At the PET-OMAD-S (machine-learned potential) level, GaInAsSb (R3m) shows an atomic volume of 28.4 Å3/atom.
According to LDA (VWN), a 2D form of MoSTe (parallel-stacked bilayer, Te on top of S) (remark: doubtful: the gap is so narrow that the bands may be crossed or inverted) has a calculated energy gap of 0.04 eV.
At the PBE+D3(BJ) level, a 2D form of ZrSSe (double layer, interlayer rotation 180°, S at the Se top site) shows a unit cell dimension a of 3.690 angstrom, an average nearest-neighbour interatomic distance of 2.598 angstrom, a z_max − z_min of the atomic positions of 9.511 angstrom and a centre-to-centre interlayer spacing of 6.460 angstrom.
At the LDA level, a 2D form of carbon (bilayer, 0° twist, C at the hollow site) shows an electron work function of 4.52 eV.
As measured, CeCuSn (P63/mmc) has a saturation moment per atom of 0.3333 μB (in a saturating field, 5 K, VSM magnetisation at 80 kOe). According to r2SCAN, CeCuSn (P63/mmc) has a magnetization M of 0.35 μB/atom.
At the PBE level, MnFe2Co (P-6m2) (remark: doubtful) shows a magnetization M of 0.60 μB/atom.
As measured, YTaO4 (P2/c) has an optical gap of 5.1 eV (at an unstated temperature, from absorption and luminescence, on a powder). According to HSE06@PBE, M'-type yttrium orthotantalate has a calculated energy gap of 5.93 eV.
According to r2SCAN, a 2D form of AsSbSe2Te (double layer, interlayer rotation 180°, Se at the As top site) (remark: doubtful) has a VBM depth below vacuum of 5.41 eV.
According to PBE, AgIn (C2/m) (remark: doubtful: it includes the strain energy of another functional's geometry) has a formation energy of 0.05 eV per atom.
According to GLLB-SC, ordered Si0.5Ge0.5O2 (Pmma) (2/2 superlattice) (remark: doubtful) has a hole eff. mass (directional harmonic avg.) of 2.246 m0.
According to PET-MAD-S 1.6+D3(BJ) (machine-learned potential), a 2D form of BiSbSe2Te (bilayer, 180° twist, Se on top of Se) has an interlayer binding energy Eb of the two sheets of 0.175 J m-2.
At the PBEsol level, HfPdCdZn (Pmmm) shows an atomic volume of 17.2 Å3/atom.
At the PBE level, In4AlGaN6 (Pm) (1 + 1 superlattice) (remark: doubtful: it includes the strain energy of another functional's geometry) shows a formation energy of -0.13 eV per atom.
According to r2SCAN+rVV10, Ru2Co3Ni3 (P-4m2) has a N(E) within ~0.4 eV of EF of 0.793 states/eV per atom, a spin polarization ratio near the Fermi energy of -29.64 % and a largest single-site spin moment (m_max) of 1.991 μB.
At the PBE level, TaVNb2As2P2 (Pmm2) (1/1 superlattice) shows a formation energy of -0.74 eV per atom.
According to PET-OMat-S (machine-learned potential), InGaAlAs3 (Pc) (2/2 superlattice) has a formation energy of -0.33 eV per atom.
According to PW91, Hf4CN (Cmmm) (1/1 superlattice) has a calculated energy gap of 0.00 eV.
According to rVV10, PtPdSe4 (P2/m) has a N(E) within ~0.4 eV of EF of 0.345 states/eV per atom.
According to LDA, a sheet of MoSe2 (two layers, parallel, Se over Mo) has an interlayer binding energy Eb of the two sheets of 0.211 J m-2.
At the PBE level, Nb4CN2 (I-4m2) shows a calculated energy gap of 0.00 eV.
According to PBE, Mn2NiCuBiSb (Pmm2) (1 + 1 superlattice) has a magnetization M of 1.45 μB/atom.
At the PET-OMat-S+D3(BJ) (machine-learned potential) level, a 2D form of indium(II) sulfide (bilayer, 180° twist, S on top of S) shows an interlayer binding energy Eb of the two sheets of 0.171 J m-2.
At the PBEsol level, Mg2ZnCdO4 (P-4m2) (2 + 2 superlattice) shows a density of 4.691 g cm⁻³, an average nearest-neighbour interatomic distance of 2.004 angstrom, a unit cell dimension a of 3.319 angstrom, a lattice parameter c of 18.66 angstrom, a mean separation ⟨d⟩ between zinc and its 4 closest neighbors of 1.987 angstrom and a mean separation ⟨d⟩ between cadmium and its 4 closest neighbors of 2.188 angstrom.
At the PBEsol level, AlInPBr (Pm) (2 + 2 superlattice) shows a hole eff. mass (directional harmonic avg.) of 0.581 m0.
At the PET-OMat-S (machine-learned potential) level, EuSrAu2As2 (P-3m1) shows an atomic volume of 24.8 Å3/atom.
According to LDA, a 2D form of tantalum disulphide (bilayer, 180° twist, S on top of S) has an electron work function of 6.20 eV.
At the MACE-MPA-0 (machine-learned potential) level, HgZnSeS (R3m) (1/1 superlattice) shows an atomic volume of 25.2 Å3/atom.
According to PBEsol, Sc2AlGaN4 (P3m1) (2 + 2 superlattice) has an atomic volume of 12.5 Å3/atom.
According to PBE, In2Ga2Sb3As (Pm) (2/2 superlattice) has a formation energy of -0.13 eV per atom.
At the SevenNet-l3i5 (machine-learned potential) level, NaLaTi2O6 (P4/mmm) shows an atomic volume of 12.0 Å3/atom.
At the PBEsol level, ZrWN2 (P-3m1) (1 + 1 superlattice) shows a formation energy of -0.98 eV per atom.
Experimentally, Pd (Fm-3m) has a volume of 14.75 Å³/atom (diffraction). At the AM05 level, palladium shows an atomic volume of 14.6 Å3/atom.